First-principles data

cubic MnPtP (No. 216) | PBE | mean density of states in a window of roughly ±0.2 eV centred on EF 0.331 states/eV per atom | average Fermi velocity 5.297 10⁵ m/s | electron spin polarization in an energy window around EF 99.49 % | maximum spin magnetic moment on a single atom 3.611 μ_B
triclinic Cu2ZnSnSTe3 (No. 1) | PBEsol (remark: doubtful) | mean density of states in a window of roughly ±0.2 eV centred on EF 0.046 states/eV per atom
ilmenite-type zinc metagermanate | r2SCAN | heat of formation -1.76 eV/atom
orthorhombic MgSnSiO5 (No. 38), +2.4% uniaxial strain along [001], other dimensions held | PBE | theoretical lowest direct bandgap 2.251 eV
cubic Ru2GeSi (No. 225) | PBE (remark: without LO-TO splitting) | top zone-centre optical mode 261 cm⁻¹
ScInN2 (R-3m), at 12 GPa | PBEsol | electron effective mass 0.70 m_0
Hf2ZrS3Se3, freestanding sheet, +1% uniaxial strain along a shortest lattice vector | HSE06@PBE | theoretical lowest direct bandgap 1.795 eV
trigonal InGa3SeS3 (No. 156), -0.8% biaxial strain in the (0001) plane | optB88-vdW | atomic volume 24.3 Å3/atom
trigonal tellurium, +1.6% uniaxial strain along [1-100] | PBEsol+D3 | atomic volume 31.1 Å3/atom [measured: unstrained Te (P3121): volume 34.00 Å³/atom (diffraction)]
cubic LuYCo4 (No. 216), spins ferromagnetic | PBE | atomic volume 15.0 Å3/atom
tetragonal Ba2ZrTiO6 (No. 123), -1% biaxial strain in the (110) plane | rigid-ion Morse (force field) | strain energy per atom 2.656 meV per atom | average of the two in-plane principal stresses (tension taken as positive) -3.159 GPa
Cs2Pb2Cl3Br3 (P-4m2), -1% biaxial strain in the (001) plane | PBEsol | atomic volume 37.3 Å3/atom